Computed values

Crystal & Space group & Case & Functional & Remark & Result & lab value \\
\hline
magnesium yttrium carbide (MgY$_{3}$C) & #221 & - & r²SCAN & without LO-TO splitting & top zone-centre optical mode 252 cm-1 & - \\
FeB-type HfSi & Pnma & - & vdW-DF3-opt2 & - & density of electronic states g(E) within roughly 0.2 eV on either side of the Fermi level 0.227 states/eV per atom & - \\
TlSe-type In$_{0.5}$Ga$_{0.5}$Te & #140 & - & r²SCAN & - & unit-cell edge length a 8.540 angstrom; lattice parameter c 6.785 angstrom; density ρ 5.903 g cm⁻³; average nearest-neighbor distance ⟨d$_{NN}$⟩ 2.837 angstrom; shortest center-to-vertex distance in the In coordination polyhedron 3.393 angstrom; distance from indium to the furthest atom in its first coordination sphere 3.599 angstrom & - \\
strontium gold germanide (Sr$_{2}$Au$_{3}$Ge) & #166 & - & MACE-MPA-0 (machine-learned potential) & - & wavenumber of the lowest-lying optical phonon at the Brillouin zone centre (negative if imaginary) 12.04 cm-1 & - \\
platinum palladium nickel silicide (PtPdNi$_{2}$Si$_{2}$) & #99 & - & GGA-PBEsol & - & cell volume per atom 12 A^3/atom & - \\
SrCdO2 & P4/mmm & - & WC & - & density of electronic states g(E) within roughly 0.2 eV on either side of the Fermi level 0.108 states/eV per atom & - \\
chalcopyrite CdGeP2 & I-42d & -2% biaxial strain in the (110) plane & MACE-MPA-0 (machine-learned potential) & - & cell volume per atom 23 A^3/atom & unstrained CdGeP2 (I-42d): volume = 22.15 Å³/atom (diffraction) \\
BaAg2GeSSe3 & P1 & - & HSE & - & computed energy band gap 1.2 eV & - \\
LiYAuIn & F-43m & on the lattice of LiYAuAl & GGA-PBEsol & without LO-TO splitting & top zone-centre optical mode 345 cm-1 & - \\
beryllium copper tin arsenide (BeCuSn$_{2}$As$_{4}$) & #121 & - & GGA-PBEsol & without LO-TO splitting & top zone-centre optical mode 499 cm-1 & - \\
zirconium platinum nickel germanide (Zr$_{2}$PtNiGe$_{2}$) & #160 & - & CAM-B3LYP & - & computed energy band gap 3.4 eV & - \\
Zr-Cd-In compound ZrCdIn$_{2}$ & #123 & - & LAK & - & computed energy band gap 0.0 eV & - \\
Fe2Pt2Al & C2/m & - & EAM (force field) & - & cell volume per atom 13 A^3/atom & - \\
delafossite AgAlO$_{2}$ & #166 & (0001) in-plane biaxial strain of -0.8% & r²SCAN & - & wavenumber of the lowest-lying optical phonon at the Brillouin zone centre (negative if imaginary) 95.31 cm-1; κ$_{l}$,avg (300 K) 52.24 W/(m K); κ$_{L}$ (⊥ c, 300 K) 56.42 W/(m K); c-axis κ$_{lat}$ at 300 K 43.88 W/(m K); directionally averaged lattice thermal conductivity at 300 K without isotope scattering 52.94 W/(m K) & - \\
Sc-Pt-Ag compound Sc$_{4}$PtAg$_{3}$ & #123 & - & r²SCAN & - & formation enthalpy -0.6 eV per atom & - \\
ordered VGe$_{0.75}$Sn$_{0.25}$ & #160 & - & HSE12 & - & density of electronic states g(E) within roughly 0.2 eV on either side of the Fermi level 0.473 states/eV per atom & - \\
3C-SiC & F-43m & - & WC & - & cell volume per atom 10 A^3/atom & volume = 10.35 Å³/atom (diffraction) \\
Ti-Co-Ga compound Ti$_{3}$Co$_{2}$Ga & #123 & - & LDA & - & cell volume per atom 13 A^3/atom & - \\
Mg-Co-In compound Mg$_{2}$Co$_{3}$In & #65 & - & HSE & doubtful & formation enthalpy 0.0 eV per atom & - \\
ordered ZnSe$_{0.75}$Te$_{0.25}$ & #25 & - & r²SCAN+rVV10 & - & distance from tellurium to the furthest atom in its first coordination sphere 2.669 angstrom & - \\
cesium silver chloride (Cs$_{2}$AgCl) & #123 & - & r²SCAN & - & electron effective mass 0.39 m₀ & - \\
CaMg$_{2}$O$_{8}$Sb$_{2}$ & #147 & - & HSE & - & B$_{0}$ 73 GPa & - \\
FLaPbS$_{2}$ & #129 & - & HISS+SOC & - & computed energy band gap 0.9 eV & - \\
S$_{2}$Sb$_{2}$Te & #166 & - & rev-vdW-DF2 & - & formation enthalpy -0.2 eV per atom & - \\